When monoclinic FeCrO2(OH)2 (No. 14) is calculated with r2SCAN+rVV10, the volume is 8 Å³/atom.

When tetragonal Ti2Be (No. 123) is calculated with r2SCAN+rVV10, the formation energy is 0.2 eV/atom.

We ran PBE on ZrNi2 (Fd-3m) and found that its net magnetic moment is 0.0 μB/atom.

We ran r2SCAN+U on monoclinic Li7Co3O10 (No. 12) (species: O2, start: crystal) and found that its mass that the first step gives off as O2 is 4.2 %.

We ran HSE06 on cubic Cs2NaBiBr6 (No. 225) and found that its calculated least direct gap is 4.10 eV.

We ran HSE06+D3 on tetragonal TlSn2Br5 (No. 140) and found that its calculated least direct gap is 3.23 eV, its density is 5.65 g/cm³ and its energy above competing phases is -23 meV/atom.

We ran r2SCAN+U on LuYCr2O8 (I-4m2) (remark: the magnetic order is undecided) and found that its net magnetic moment is 0.2 μB/atom.

We ran r2SCAN+rVV10 on orthorhombic Ba4NI4F (No. 58) and found that its net magnetic moment is 0.0 μB/atom.

We ran r²SCAN on MnSe (P-43m) and found that its largest atomic moment is 4.26 μB and its magnetisation is 0.56 T.

When monoclinic Na3GaH6 (No. 9) is calculated with HSE06, the calculated band gap is 4.8 eV.

When triclinic Hg9O8Cl2 (No. 2) is calculated with r2SCAN+D4, the density is 9.64 g/cm³ and the energy above competing phases is 28 meV/atom.

When Hg5Te2Br12 (P1) is calculated with r2SCAN+rVV10, the net magnetic moment is 0.0 μB/atom.

When Ba(IO3)2 (C2/c) is calculated with PBE, the volume is 20 Å³/atom.

We ran PBE on Ag2O (C2/m) (no spin) and found that its formation energy is 0.0 eV/atom. In the lab, Ag2O (cubic, Pn-3m) shows a formation enthalpy of -31 kJ/mol, or -0.107 eV/atom (298 K).

When trigonal Ti2PoO6 (No. 162) is calculated with r2SCAN+rVV10, the net magnetic moment is 0.0 μB/atom.

We ran PBE on orthorhombic K2BaPt2 (No. 72) and found that its formation energy is -0.2 eV/atom.

We ran r2SCAN+U on orthorhombic KTiF4 (No. 71) and found that its calculated band gap is 2.0 eV.

When cubic Ca2PtAu (No. 225) (compare: structure) is calculated with LDA, the calculated band gap in LDA is 0.00 eV.

We ran r²SCAN on LiTi3O5 (Cm) (element: Li) and found that its calculated band gap once filled with Li is 0.00 eV.

When TaNI2 (Imm2) is calculated with r2SCAN+rVV10, the formation energy is -0.4 eV/atom.

When orthorhombic PbBi2O4Br2 (No. 68) is calculated with r2SCAN+rVV10, the formation energy is -1.2 eV/atom.

We ran r²SCAN on monoclinic LaFe3CoB4 (No. 7) (non-spin-polarized) and found that its volume is 11 Å³/atom.

When monoclinic V3O5(OH) (No. 8) is calculated with HSE06, the largest atomic moment is 1.56 μB, the magnetisation is 0.51 T and the lead of parallel spins over the best other order is 7 meV per magnetic atom.

We ran r2SCAN+U+rVV10 on ScTi3O6 (I213) and found that its density is 4.23 g/cm³ and its energy above competing phases is 18 meV/atom.

When cubic CdO (No. 225) is calculated with HSE06+D3, the volume is 13 Å³/atom. In experiments on it, the volume is 12.95 Å³/atom (diffraction).

When BaCo4SnO7 (I-4) is calculated with PBE+U, the volume is 13 Å³/atom.

We ran r²SCAN on monoclinic Si4O7(OH)2 (No. 15) and found that its electronic permittivity by r2SCAN is 2.31.

When trigonal Cs2HfBr6 (No. 164) is calculated with r2SCAN+rVV10, the volume is 34 Å³/atom.

We ran r2SCAN+U on trigonal MnZr2Cl6 (No. 164) and found that its formation energy is -1.8 eV/atom.

We ran LAK on monoclinic Li6AlP3 (No. 8) and found that its calculated band gap is 1.9 eV.

When hexagonal Cs3SeS2 (No. 189) is calculated with HSE06, on r2SCAN's cells, the HSE06 gap's slope with pressure is -129.9 meV per GPa.

When ScTa4N5 (R-3m) is calculated with r²SCAN, the formation energy is -1.5 eV/atom.